* (ClF₄)(BF₄) [Amm2, no. 38]: r²SCAN+rVV10 E_form -1.63 eV atom⁻¹
* NaCaMgAlS₄ [Pc, no. 7]: r2SCAN meta-GGA E_form -1.67 eV atom⁻¹
* LiPd₄O₅ [P2/m, no. 10]: PBEsol with the coupling to phonons electronic specific heat coefficient γ 6.65 mJ/(mol K²)
* YGa2 [P6/mmm]: r2SCAN meta-GGA line resistivity at 8 nm linewidth and 300 K (square cross-section, r2SCAN) 37.7 micro-ohm cm
* Ta3Ge [P42/n], gap: HSE06: Meep, on PBEsol mask ΔBF between two pitches 5.9 nm, image contrast of the mask's dense lines 95.3 %
* Cd₄SnGe₂SiAs₈ [P1, no. 1]: r²SCAN+rVV10 net magnetic moment μ 0.00 μ_B/atom
* CoTi₂NbS₆ [R3̄, no. 148]: r2SCAN meta-GGA hyperbolic bandwidth 0.00 eV, C* (CIE L*C*h) 6, L* value 65, CIE a* 5, yellowness (b*) 3, minimum plasma energy over polarizations 1.56 eV
* B-type samarium sesquioxide: r2SCAN meta-GGA (remark: 4f moments left out) net magnetic moment μ 0.00 μ_B/atom
* Na2BaW2O8 [R-3], (01-15) surface: r2SCAN meta-GGA E_vac − E_VBM 7.69 eV
* CaMgS₂ [R3̄m, no. 166]: r2SCAN meta-GGA net magnetic moment μ 0.00 μ_B/atom
* Co3Cm5NbO13 [P21]: r²SCAN+U K0 152 GPa
* As₂S [Cmcm, no. 63]: r²SCAN+rVV10 density ρ 3.96 g/cc, energy above the convex hull of competing phases 76 meV per atom, E_coh per atom 3.09 eV atom⁻¹
* Hf₂Zr₂C₃Cl₂ [P3̄m1, no. 164]: Meep, on r²SCAN+D4 ER of the wire-grid polarizer (WGP) at 193 nm 37.9 dB, transmittance of the wire-grid polariser at a wavelength of 193 nm 27 %
* Ca₃Ga₄O₉ [Cmm2, no. 35]: r²SCAN, at 300 K with vibrations equilibrium volume at 300 K (r2SCAN + phonons) 13.45 Å³ per atom; vs measured: volume = 13.39 Å³/atom (diffraction)
* Ba₄Ca₂Si₃O₉(CN₂)₃ [C2/c, no. 15]: PBE0 volume per atom 16.7 Å³ per atom
* CsTmCoS3 [Cmcm]: r²SCAN+rVV10 volume per atom 25.7 Å³ per atom
* Ca₂VO₄(O₂) [P2₁/c, no. 14]: r²SCAN+U E_form -2.58 eV atom⁻¹
* V₂B₂C [R3̄m, no. 166]: r2SCAN meta-GGA net magnetic moment μ 0.00 μ_B/atom
* Cu2ZnPdO4 [Cmmm]: r²SCAN+U density ρ 6.59 g/cc
* Tl₂BaSnTe₄ [P4̄2₁c, no. 114]: r²SCAN+rVV10 volume per atom 35.3 Å³ per atom
* ordered Mg₀.₂₅Zn₀.₇₅Te [I4̄2m, no. 121]: Boltzmann equation in r²SCAN+rVV10 r2SCAN BTE coherent share of κ_lat at 300 K 0.72 %, anisotropy factor κ_lat(max)/κ_lat(min) at T = 300 K from the BTE with the r2SCAN meta-GGA 1.03, smallest principal value of the lattice thermal conductivity tensor at 300 K from the Boltzmann transport equation with r²SCAN 12.59 W m-1 K-1, r2SCAN BTE mode-averaged phonon linewidth normalized by frequency at 300 K 1.04 %, mean κ_lat at T = 300 K obtained by solving the phonon Boltzmann equation with r2SCAN force constants 12.84 W m-1 K-1
* BaYbMg₃F₁₀ [P2₁/c, no. 14]: r2SCAN meta-GGA density ρ 5.10 g/cc, energy above the convex hull of competing phases 48 meV per atom, E_coh per atom 5.10 eV atom⁻¹
* LiGaAs₄ [P2₁/c, no. 14]: HSE06 hybrid DFT calculated band gap 1.46 eV
* NaLiYScSeS₃ [R3m, no. 160]: r2SCAN meta-GGA density ρ 3.36 g/cc, energy above the convex hull of competing phases 24 meV per atom, E_coh per atom 4.80 eV atom⁻¹